{"compound": "CuF3", "space_group": "C2/m", "system": "(001) biaxial strain, ε∥ = -2.4%, ε⊥ = 0", "method": "rVV10", "maximum spin magnetic moment on a single atom [μB]": 1.102, "elastic strain energy [meV per atom]": 6.295, "mean in-plane stress σ∥ (positive = tensile) [GPa]": -3.494}
{"compound": "Cd2MnCl6", "space_group": "P-31m", "method": "rVV10", "bulk modulus K [GPa]": 25}
{"compound": "GeCu2O4", "space_group": "C2/c", "system": "+2.4% [100] uniaxial strain, lateral dimensions fixed", "method": "r2SCAN+D3(BJ)", "total magnetic moment per atom [μ_B/atom]": 0.00}
{"compound": "InSb-I", "system": "+3% (111) biaxial strain", "method": "PET-OMat-S (machine-learned potential)", "elastic strain energy [meV per atom]": 14.23, "mean in-plane stress σ∥ (positive = tensile) [GPa]": 2.083}
{"compound": "NaBaSF", "space_group": "P4/nmm", "method": "DFT (r2SCAN)", "min. optical phonon freq. at Γ (imag. as negative) [1/cm]": 71.57, "ε∞ (isotropic average)": 3.445, "long-wavelength index of refraction (isotropic average)": 1.856, "ne − no": -0.065}
{"compound": "Li2PtGa", "space_group": "F-43m", "expt.": "volume 13.97 Å³/atom (diffraction)", "method": "HISS", "volume [Å³ per atom]": 13.6}
{"compound": "anticotunnite Na2S", "method": "DSH", "computed energy gap [eV]": 4.35}
{"compound": "MnCo", "space_group": "Pm-3m", "system": "+1.2% biaxial strain in the (110) plane", "method": "hybrid DFT (HSE06)", "remark": "doubtful", "min. optical phonon freq. at Γ (imag. as negative) [1/cm]": 228.1}
{"compound": "Tl2SCl4IBr", "space_group": "I4mm", "system": "constrained to the Cs2SCl4IBr lattice", "method": "GW (G₀W₀@HSE06)", "computed energy gap [eV]": 3.34}
{"compound": "beta-GaS", "space_group": "P63/mmc", "system": "+1.12% shear, axes [1-100] and [11-20]", "expt.": "unstrained GaS (β, P63/mmc): highest zone-centre phonon 357.6 cm⁻¹ (298 K, A1g mode, Raman)", "method": "HSE06+D3", "remark": "without LO-TO splitting", "ω_max(Γ) [1/cm]": 370}
{"compound": "Ni3Sb", "space_group": "Pm-3m", "expt.": "Ni3Sb (Pmmn): volume 13.02 Å³/atom (diffraction)", "method": "hybrid DFT (HSE06)", "volume [Å³ per atom]": 12.5}
{"compound": "Al3NPSb", "space_group": "P3m1", "method": "hybrid DFT (HSE06)", "remark": "doubtful", "density of states N(E) averaged over approximately EF ± 0.2 eV [states/eV per atom]": 0.222}
{"compound": "C4F12P2", "space_group": "P-1", "method": "MS0", "remark": "doubtful", "electron band mass [m_e]": 3.89}
{"compound": "Ca2RhCuGa", "space_group": "Imm2", "system": "at 2 GPa", "method": "LDA (VWN)", "computed energy gap [eV]": 0.00}
{"compound": "RhCu2Ga", "space_group": "P4/mmm", "system": "+3% uniaxial strain along [110]", "method": "DFT (r2SCAN)", "cell length a [angstrom]": 3.647, "mass density [g/cm^3]": 9.716, "mean nearest-neighbor separation [angstrom]": 2.536, "smallest first-neighbour distance of copper [angstrom]": 2.536, "distance from Cu to its farthest first-shell neighbor [angstrom]": 2.653, "mean transverse normal strain [%]": -0.858}
{"compound": "MgCd2Sn2Se5", "space_group": "R3m", "method": "DFT (r2SCAN)", "min. optical phonon freq. at Γ (imag. as negative) [1/cm]": 39.28}
{"compound": "LaGaSe2", "space_group": "P21", "method": "DFT (PBEsol)", "cell length a [angstrom]": 4.054, "lattice parameter b [angstrom]": 6.834, "c lattice constant [angstrom]": 7.201, "mass density [g/cm^3]": 6.352, "mean nearest-neighbor separation [angstrom]": 2.707, "cell angle beta (conventional cell) [deg]": 106.2}
{"compound": "Ba2CrSbSO5", "space_group": "I4mm", "method": "hybrid DFT (HSE06)", "total magnetic moment per atom [μ_B/atom]": 0.30}
{"compound": "Sn2Ge3Se2S3", "space_group": "Cm", "method": "PET-OMat-S (machine-learned potential)", "enthalpy of formation [eV per atom]": -0.28}
{"compound": "AlB2-type NbB2", "system": "+2.4% shear, axes [11-20] and [0001]", "method": "hybrid DFT (HSE06)", "remark": "without LO-TO splitting", "ω_max(Γ) [1/cm]": 820}
{"compound": "Si2CN4", "space_group": "Aea2", "system": "+0.5% biaxial strain in the (001) plane", "method": "DFT (PBEsol)", "εs": 6.6}
{"compound": "InGa3As2Sb2", "space_group": "R3m", "system": "+1.5% (11-20) biaxial strain", "method": "DFT (PBEsol)", "remark": "without LO-TO splitting", "ω_max(Γ) [1/cm]": 242}
{"compound": "Zn2GeO4", "space_group": "Cmmm", "method": "MACE-MPA-0 (machine-learned potential)", "min. optical phonon freq. at Γ (imag. as negative) [1/cm]": 66.28}
{"compound": "zinc-blende CdTe", "space_group": "F-43m", "system": "+3% shear strain between [001] and [110]", "method": "MS-B86bl", "elastic strain energy [meV per atom]": 2.006, "shear stress [GPa]": 0.601}